Simulation summary

1. BeMg3O4 (P3m1): PBE+U theoretical min. direct gap 4.064 eV
2. monoclinic ScGa3O6 (Cm): GLLB-SC theoretical min. direct gap 4.859 eV
3. trigonal ordered Mg0.25Cd0.5Zn0.25S (P3m1), under uniaxial strain of +1.6% in the [11-20] direction, other dimensions fixed: DFT-PBEsol theoretical min. direct gap 1.312 eV
4. BiAsN2F2, sheet: PBE+D3 theoretical min. direct gap 2.246 eV
5. ScTaO4 (P-4m2), at 4 GPa: WC theoretical min. direct gap 2.943 eV
6. tetragonal KSbF6 (P4_2/mcm), at p = 2.5 GPa: HSE06@PBE theoretical min. direct gap 7.597 eV
7. tetragonal LaOI (P4/nmm): GW (G₀W₀@PBE) theoretical min. direct gap 5.417 eV; vs expt.: optical gap 4.82 eV (powder, diffuse reflectance edge)
8. BaHF (F-43m): GW (G₀W₀@PBE) theoretical min. direct gap 6.397 eV
9. SnGeO4 (P21/c), -0.5% biaxial strain in the (001) plane: HSE06@PBE theoretical min. direct gap 2.905 eV
10. cubic InP (F-43m), -0.5% biaxial strain parallel to (001): HSE06@PBE theoretical min. direct gap 1.117 eV; vs expt.: unstrained InP (F-43m): band gap 1.35 eV (300 K)
11. orthorhombic tridymite (SiO2) (C222_1), under uniaxial strain of +1% in the [100] direction, other dimensions fixed: DFT (r2SCAN) theoretical min. direct gap 6.155 eV; vs expt.: unstrained SiO2 (P42/mnm): optical gap 8.75 eV (single crystal, 290 K, optical absorption threshold)
12. orthorhombic W2MoSi6 (C222), +3% biaxial strain parallel to (001): hybrid DFT (HSE06) theoretical min. direct gap 0.723 eV